{"formula": "Si4C3Ge", "sg": "P3m1, #156", "xc": "r2SCAN+rVV10+SOC", "density of states within about 0.2 eV of the Fermi level [states/eV per atom]": 0.189}
{"formula": "Nb3CrN4", "sg": "Imm2, #44", "case": "at 3 GPa", "xc": "GGA-PBEsol", "lattice constant a [Å]": 2.880, "lattice constant b [Å]": 11.13, "lattice constant c [Å]": 4.958, "density [g/cm³]": 8.085, "mean distance to the nearest neighbour [Å]": 2.132, "shortest distance from Nb to its first shell of neighbours [Å]": 2.135}
{"formula": "hcp zinc", "sg": "P63/mmc, #194", "case": "+2% uniaxial strain along [0001], other dimensions held", "xc": "DFT-LDA", "remark": "doubtful", "mean Fermi velocity [10⁵ m/s]": 14.56}
{"formula": "ordered GaAs0.5Sb0.5", "sg": "Pmc21, #26", "case": "+2% uniaxial strain along [100]", "xc": "GGA-PBE", "energy relative to the unstrained cell [meV/atom]": 2.543, "uniaxial stress, positive in tension [GPa]": 1.559}
{"formula": "Sr2RhO2S2", "sg": "Imm2, #44", "case": "+0.75% uniaxial strain along [001]", "xc": "GGA-PBE", "longest distance from S to its first shell of neighbours [Å]": 2.626, "mean transverse strain [%]": -0.178}
{"formula": "rocksalt titanium carbide", "sg": "Fm-3m, #225", "case": "at 8 GPa", "xc": "GFN1-xTB (tight binding)", "volume [Å³/atom]": 10, "measured": "TiC (Fm-3m) at ambient pressure: volume = 10.13 Å³/atom (diffraction)"}
{"formula": "hexagonal molybdenum disilicide", "xc": "GGA-PBEsol", "shear modulus (Hill average) [GPa]": 159.2, "Young's modulus (Hill average) [GPa]": 385.4, "elastic constant C11 [GPa]": 435.9, "elastic constant C12 [GPa]": 80.72, "elastic constant C13 [GPa]": 130.6, "elastic constant C33 [GPa]": 442.2, "measured": "MoSi2 (I4/mmm): Young's modulus = 421 GPa (ceramic); MoSi2 (tetragonal, I4/mmm): shear modulus = 164.8 GPa (sample density 5.991 g/cm3, about 96% dense)"}
{"formula": "FeCoPtNi", "sg": "Pmmm, #47", "case": "+1.2% biaxial strain in the (010) plane", "xc": "DFT-LDA", "net moment [μB/atom]": 1.4, "measured": "unstrained Fe0.25Co0.25Ni0.25Pt0.25 (alloy, Fm-3m): saturation moment per atom = 1.456 μB (50 K, isothermal magnetization curve)"}
{"formula": "MnBiS2Cl", "sg": "C2/m, #12", "xc": "GGA-PBEsol", "remark": "doubtful: the gap is so narrow that the bands may be inverted", "mean electron mass [m_e]": 0.69}
{"formula": "FeCoB2", "sg": "Pmn21, #31", "xc": "LAK", "density of states within about 0.2 eV of the Fermi level [states/eV per atom]": 0.600, "spin polarisation near the Fermi level [%]": -39.23, "largest spin moment on one atom [μB]": 2.225}
{"formula": "La2Cu2Cr3O10", "sg": "I4/mmm", "xc": "PBE+U", "net moment [μB/atom]": 0.0}
{"formula": "HfZrTiN3", "sg": "P3m1, #156", "case": "+1.2% biaxial strain in the (0001) plane", "xc": "r²SCAN", "computed band gap [eV]": 0.0}
{"formula": "NaZn2", "sg": "P6/mmm, #191", "case": "at 4 GPa", "xc": "DFT-LDA", "density of states within about 0.2 eV of the Fermi level [states/eV per atom]": 0.289}
{"formula": "hafnium nitride (HfN)", "sg": "P-6m2, #187", "xc": "SevenNet-0 (machine-learned potential)", "bulk modulus [GPa]": 249, "measured": "HfN (rock salt, Fm-3m): bulk modulus = 306 GPa"}
{"formula": "ordered Mg0.5Zn0.5O", "sg": "Pmn21, #31", "case": "-1% uniaxial strain along [010]", "xc": "rigid-ion Morse (force field)", "lowest optical phonon at the zone centre (negative if imaginary) [cm⁻¹]": 113.1}
{"formula": "WSnS4", "sg": "Cmmm, #65", "xc": "GGA-PBEsol", "volume [Å³/atom]": 21}
{"formula": "diamond cubic tin", "xc": "r²SCAN", "volume [Å³/atom]": 35, "measured": "volume = 34.19 Å³/atom (diffraction)"}
{"formula": "Ta3WN4", "sg": "Imm2, #44", "case": "-2% biaxial strain in the (010) plane", "xc": "LAK", "density of states within about 0.2 eV of the Fermi level [states/eV per atom]": 0.272}
{"formula": "rocksalt magnesium sulfide", "case": "+0.75% biaxial strain in the (111) plane", "xc": "RPBE", "mean electron mass [m_e]": 0.35}
{"formula": "TiVCo2Si2", "sg": "Pmn21, #31", "xc": "GGA-PBEsol", "density of states within about 0.4 eV of the Fermi level [states/eV per atom]": 0.818}
{"formula": "lanthanum copper oxyselenide (LaCuOSe)", "sg": "P4/nmm, #129", "xc": "AM05", "remark": "doubtful: the result may have an error that comes from the set-up or the analysis", "mean electron mass [m_e]": 0.25}
{"formula": "Y2GeSiO7", "sg": "Cm, #8", "case": "-1% uniaxial strain along [001]", "xc": "GGA-PBEsol", "longest distance from Y to its first shell of neighbours [Å]": 2.315, "mean transverse strain [%]": 0.348}
{"formula": "PZT 50/50 (Pb2ZrTiO6)", "sg": "P4mm, #99", "case": "+1.2% biaxial strain in the (001) plane", "xc": "GGA-PBEsol", "volume [Å³/atom]": 14}
{"formula": "titanium aluminide (TiAl)", "sg": "Pmmm, #47", "case": "Pmmm order", "xc": "PET-OMat-S (machine-learned potential)", "volume [Å³/atom]": 17}